Calculated properties

Compound, Space group, System, Theory, Remark, Result, experiment
Mg3BeSe4, P-43m, -, PBEsol, -, effective mass of electrons 0.19 mₑ, -
HfMnGa, I4mm, -, LDA, without LO-TO splitting, ω_max(Γ) 246 1/cm, -
MgTaRh2, I4/mmm, -, rev-vdW-DF2, -, computed band gap 0.00 eV, -
Ag₇Sn, Fm-3m, +1% biaxial strain in the (111) plane, SevenNet-0 (machine-learned potential), without LO-TO splitting, ω_max(Γ) 150 1/cm, -
MnCo₂CuN, P4/mmm, -, HSE06, -, DOS near EF (about ±0.2 eV) 0.172 states/eV per atom; electron spin polarization in an energy window around EF -50.34 %; maximum spin magnetic moment on a single atom 3.605 μB, -
SiGe, Amm2, on the lattice of SiSn, PET-OMat-S (machine-learned potential), without LO-TO splitting, ω_max(Γ) 346 1/cm, "Si0.5Ge0.5 (diamond-type random alloy, Fd-3m): highest zone-centre phonon 490 cm⁻¹ (film, 300 K, Raman scattering)"
Ba₃NiO₄, R-3c, "+2.4% uniaxial strain along [11-20], other dimensions held", r2SCAN, doubtful: two programs disagree under PBEsol, elastic strain energy 4.456 meV/atom, -
GaAl₂N₃, Imm2, at 3 GPa, r2SCAN, without LO-TO splitting, ω_max(Γ) 749 1/cm, -
BaMg₄Ga₂Al, P4/mmm, -, PET-OMAD-S (machine-learned potential), -, single-crystal elastic constant C44 26.03 GPa; Poisson's ratio νH in the Hill approximation 0.244; polycrystalline P-wave velocity 4.464 km s⁻¹; shear sound speed (polycrystalline) 2.598 km s⁻¹; Debye characteristic temperature from elastic data 295.1 K, -
Cu3AsTe2Se2, C2, -, HSEsol+SOC, -, computed band gap 0.00 eV, -
Ca₃Ag₂Ge, P4/mmm, -, PBEsol, -, lowest zone-center optical phonon frequency (negative if imaginary) 66.20 1/cm; basal-plane ρe-ph at room temperature 15.36 μΩ cm; phonon-limited electrical resistivity ρc at room temperature 32.58 μΩ cm; e-ph coupling constant 0.474; electronic mean free path ℓ at room temperature 8.226 nm, -
Rb₂AuH, R-3m, -, PBEsol, -, single-crystal elastic constant C13 8.58 GPa; single-crystal elastic constant C33 21.27 GPa; single-crystal elastic constant C44 9.43 GPa; Poisson's ratio νH in the Hill approximation 0.280; polycrystalline P-wave velocity 1.979 km s⁻¹; shear sound speed (polycrystalline) 1.095 km s⁻¹, -